Simulation summary

ordered TiRu2Sn0.5Si0.5 (space group P4/mmm, No. 123) was studied in DFT (r2SCAN), where its volume equals 14.3 Å³ per atom.

Within DFT (r2SCAN), HfSnO3 (space group R-3) is found to have a volume of 18.0 Å³ per atom.

Within r2SCAN+rVV10, CaMgTe2 (space group R-3m) is found to have a volume of 28.9 Å³ per atom.

TiNiAl2 (space group P4/mmm) was studied in r2SCAN+rVV10, where its volume equals 13.7 Å³ per atom.

Within r2SCAN+rVV10, Sn2HfMg2Se8 (space group P21, No. 4) is found to have a volume of 25.7 Å³ per atom.

orthorhombic Cr2B (nonmagnetic calculation) was studied in DFT (r2SCAN), where its volume equals 9.2 Å³ per atom. Experiment gives Cr2B (I4/mcm) a volume of 9.67 Å³/atom (diffraction).

Ta2Hf2Y3LaN10 (space group Pm, No. 6) was studied in DFT (r2SCAN), where its volume equals 13.2 Å³ per atom.

Within DFT (r2SCAN), ordered BeSe0.5S0.5 (space group I-42d, No. 122) is found to have a volume of 15.8 Å³ per atom.

Within r2SCAN+U, Mn2Cd5O8 (space group Immm, No. 71) is found to have a volume of 12.9 Å³ per atom.

Within DFT (r2SCAN), TiMgON (space group P4/nmm, No. 129) is found to have a volume of 9.5 Å³ per atom.

Within r2SCAN+rVV10, NaZr4Cu2Si4P2Se2Cl (space group I4/mmm) is found to have a volume of 17.7 Å³ per atom.

cation-ordered rock salt NbLi3O4 was studied in DFT (r2SCAN), where its volume equals 9.2 Å³ per atom. Experiment gives it a volume of 9.30 Å³/atom (295 K, diffraction).

Within hybrid DFT (HSE06), AlScO3 (space group Pnma, No. 62) is found to have a volume of 11.3 Å³ per atom.

Within DFT (r2SCAN), ordered Li2Hf0.75Ti0.25N2 (space group P3m1, No. 156) is found to have a volume of 9.6 Å³ per atom.

ordered BeSn0.5Si0.5As2 (space group I-4, No. 82) was studied in r2SCAN+rVV10, where its volume equals 20.4 Å³ per atom.

ScMnCoSbO6 (space group R3, No. 146) was studied in DFT (r2SCAN), where its volume equals 11.3 Å³ per atom.

K4Zn4H6Te3 (space group Cmc21) was studied in r2SCAN+rVV10, where its volume equals 22.2 Å³ per atom.

Within DFT (r2SCAN), Ti3PbO7 (space group P21/m, No. 11) is found to have a volume of 12.2 Å³ per atom.

K2NiF4-type Ca2GeO4 (space group I4/mmm) was studied in r2SCAN+rVV10, where its volume equals 11.5 Å³ per atom. In the lab, Ca2GeO4 (Pnma) shows a volume of 14.46 Å³/atom (295 K, diffraction).

Ca3Si2B15 (space group Cmmm) was studied in DFT (r2SCAN), where its volume equals 11.4 Å³ per atom.

Within hybrid DFT (HSE06), WCa4O7 (space group P21, No. 4) is found to have a volume of 13.5 Å³ per atom.

Within hybrid DFT (HSE06), X2-Y2SiO5 is found to have a volume of 13.4 Å³ per atom. In the lab, it shows a volume of 13.32 Å³/atom (diffraction).

Within DFT (r2SCAN), CaLa2Al3O9 (space group P-3c1) is found to have a volume of 10.7 Å³ per atom.

ordered Rb0.75Li0.25MgTeBr (space group P-43m, No. 215) was studied in r2SCAN+rVV10, where its volume equals 35.3 Å³ per atom.